Al19CrO30 [P1] | r²SCAN+U | K/G 1.57 | P-wave velocity V$_{P}$ 10.8 km/s | transverse speed of sound 6.32 km/s | average speed of sound 7.01 km/s | Debye temperature 1020 K | glass limit of κ$_{lat}$ 3.1 W/(m K) [experiment: Al1.9Cr0.1O3 (alloy, α-corundum structure, R-3c): longitudinal speed of sound = 10.77 km/s (polycrystal), transverse speed of sound = 6.3 km/s (polycrystal)]
Fe$_{3}$CoB$_{4}$ [Pm, #6] | r²SCAN (remark: metallic, and in good metals electrons carry most of the heat) | K/G 1.49 | P-wave velocity V$_{P}$ 8.01 km/s | transverse speed of sound 4.76 km/s | average speed of sound 5.27 km/s | Debye temperature 786 K | glass limit of κ$_{lat}$ 2.4 W/(m K)
Cs$_{2}$Pb(NO$_{3}$)$_{2}$Cl$_{2}$ [I4$_{1}$/amd, #141] | r²SCAN | K/G 2.40 | P-wave velocity V$_{P}$ 2.97 km/s | transverse speed of sound 1.54 km/s | average speed of sound 1.72 km/s | Debye temperature 187 K | glass limit of κ$_{lat}$ 0.45 W/(m K)
BaGa4Se7 [Pc] | r²SCAN+rVV10 | K/G 2.04 | P-wave velocity V$_{P}$ 3.39 km/s | transverse speed of sound 1.85 km/s | average speed of sound 2.06 km/s | Debye temperature 206 K | glass limit of κ$_{lat}$ 0.45 W/(m K)
Ti$_{2}$CoGa$_{2}$ [I4$_{1}$/amd, #141] | r²SCAN (remark: metallic, and in good metals electrons carry most of the heat) | K/G 1.78 | P-wave velocity V$_{P}$ 6.15 km/s | transverse speed of sound 3.48 km/s | average speed of sound 3.87 km/s | Debye temperature 467 K | glass limit of κ$_{lat}$ 1.2 W/(m K)
LaPdAuSi$_{2}$ [I-4m2, #119] | r²SCAN (remark: metallic, and in good metals electrons carry most of the heat) | K/G 2.13 | P-wave velocity V$_{P}$ 4.79 km/s | transverse speed of sound 2.58 km/s | average speed of sound 2.88 km/s | Debye temperature 322 K | glass limit of κ$_{lat}$ 0.78 W/(m K)
BaMo2O5(SeO3)2 [Cmc21] | r²SCAN | K/G 1.93 | P-wave velocity V$_{P}$ 4.52 km/s | transverse speed of sound 2.50 km/s | average speed of sound 2.79 km/s | Debye temperature 333 K | glass limit of κ$_{lat}$ 0.85 W/(m K)
C$_{6}$H$_{3}$CsN$_{2}$O$_{6}$ [P-1, #2] | r²SCAN+rVV10 | K/G 2.55 | P-wave velocity V$_{P}$ 3.45 km/s | transverse speed of sound 1.75 km/s | average speed of sound 1.96 km/s | Debye temperature 259 K | glass limit of κ$_{lat}$ 0.76 W/(m K)
MnBr$_{2}$ [P-3m1, #164] | r²SCAN+U+rVV10 | K/G 1.87 | P-wave velocity V$_{P}$ 2.93 km/s | transverse speed of sound 1.63 km/s | average speed of sound 1.82 km/s | Debye temperature 181 K | glass limit of κ$_{lat}$ 0.38 W/(m K)
MgNi$_{2}$Zn$_{2}$ [P4/mbm, #127] | r²SCAN (remark: metallic, and in good metals electrons carry most of the heat) | K/G 2.36 | P-wave velocity V$_{P}$ 5.35 km/s | transverse speed of sound 2.78 km/s | average speed of sound 3.11 km/s | Debye temperature 393 K | glass limit of κ$_{lat}$ 1.1 W/(m K)
BaU$_{2}$O$_{7}$ [I4$_{1}$/amd, #141] | r²SCAN | K/G 1.93 | P-wave velocity V$_{P}$ 4.16 km/s | transverse speed of sound 2.30 km/s | average speed of sound 2.56 km/s | Debye temperature 307 K | glass limit of κ$_{lat}$ 0.79 W/(m K)
LaRh2As2 [C2/m] | r²SCAN (remark: metallic, and in good metals electrons carry most of the heat) | K/G 2.41 | P-wave velocity V$_{P}$ 4.26 km/s | transverse speed of sound 2.20 km/s | average speed of sound 2.46 km/s | Debye temperature 273 K | glass limit of κ$_{lat}$ 0.67 W/(m K) [experiment: LaRh2As2 (tetragonal CaBe2Ge2-type, P4/nmm): Debye temperature = 300 K (single crystal, calorimetric, relaxation calorimetry)]
InS [Immm, #71] | r²SCAN+rVV10 | K/G 2.23 | P-wave velocity V$_{P}$ 3.80 km/s | transverse speed of sound 2.01 km/s | average speed of sound 2.25 km/s | Debye temperature 226 K | glass limit of κ$_{lat}$ 0.50 W/(m K)
Ce$_{3}$Sn [Pm-3m, #221] | r²SCAN (remark: metallic, and in good metals electrons carry most of the heat) | K/G 1.26 | P-wave velocity V$_{P}$ 3.20 km/s | transverse speed of sound 1.99 km/s | average speed of sound 2.19 km/s | Debye temperature 213 K | glass limit of κ$_{lat}$ 0.42 W/(m K)
C$_{18}$H$_{12}$AuS$_{12}$ [P-1, #2] | r²SCAN+rVV10 (remark: metallic, and in good metals electrons carry most of the heat) | K/G 1.75 | P-wave velocity V$_{P}$ 3.71 km/s | transverse speed of sound 2.12 km/s | average speed of sound 2.35 km/s | Debye temperature 301 K | glass limit of κ$_{lat}$ 0.82 W/(m K)
Sr3Cr2O8 [C2] | r²SCAN+U | K/G 2.35 | P-wave velocity V$_{P}$ 5.52 km/s | transverse speed of sound 2.87 km/s | average speed of sound 3.22 km/s | Debye temperature 399 K | glass limit of κ$_{lat}$ 1.1 W/(m K)
Sr$_{5}$Pb$_{3}$ [I4/mcm, #140] | r²SCAN (remark: metallic, and in good metals electrons carry most of the heat) | K/G 1.43 | P-wave velocity V$_{P}$ 3.02 km/s | transverse speed of sound 1.82 km/s | average speed of sound 2.01 km/s | Debye temperature 176 K | glass limit of κ$_{lat}$ 0.32 W/(m K)
Al$_{2}$SeS$_{2}$ [C2/m, #12] | r²SCAN+rVV10 | K/G 1.70 | P-wave velocity V$_{P}$ 4.47 km/s | transverse speed of sound 2.57 km/s | average speed of sound 2.85 km/s | Debye temperature 306 K | glass limit of κ$_{lat}$ 0.70 W/(m K)
BaPd$_{2}$Sb [Pmmn, #59] | r²SCAN+rVV10 (remark: metallic, and in good metals electrons carry most of the heat) | K/G 2.86 | P-wave velocity V$_{P}$ 3.28 km/s | transverse speed of sound 1.60 km/s | average speed of sound 1.80 km/s | Debye temperature 182 K | glass limit of κ$_{lat}$ 0.42 W/(m K)
Ti$_{3}$Ni$_{2}$Pt [P2/m, #10] | r²SCAN (remark: metallic, and in good metals electrons carry most of the heat) | K/G 3.08 | P-wave velocity V$_{P}$ 5.32 km/s | transverse speed of sound 2.53 km/s | average speed of sound 2.85 km/s | Debye temperature 351 K | glass limit of κ$_{lat}$ 0.99 W/(m K)
Fe$_{3}$O$_{2}$F$_{4}$ [C2, #5] | r²SCAN+U | K/G 2.62 | P-wave velocity V$_{P}$ 6.93 km/s | transverse speed of sound 3.48 km/s | average speed of sound 3.91 km/s | Debye temperature 518 K | glass limit of κ$_{lat}$ 1.5 W/(m K)
Fe$_{2}$V$_{3}$Sb(PO$_{4}$)$_{6}$ [P1, #1] | r²SCAN+U | K/G 2.50 | P-wave velocity V$_{P}$ 7.80 km/s | transverse speed of sound 3.98 km/s | average speed of sound 4.46 km/s | Debye temperature 575 K | glass limit of κ$_{lat}$ 1.6 W/(m K)
CuBi [Pmma, #51] | r²SCAN+rVV10 (remark: metallic, and in good metals electrons carry most of the heat) | K/G 3.25 | P-wave velocity V$_{P}$ 2.54 km/s | transverse speed of sound 1.19 km/s | average speed of sound 1.34 km/s | Debye temperature 143 K | glass limit of κ$_{lat}$ 0.35 W/(m K)
CeMnBr$_{6}$ [P-31m, #162] | r²SCAN+U+rVV10 | K/G 2.27 | P-wave velocity V$_{P}$ 2.19 km/s | transverse speed of sound 1.15 km/s | average speed of sound 1.29 km/s | Debye temperature 120 K | glass limit of κ$_{lat}$ 0.24 W/(m K)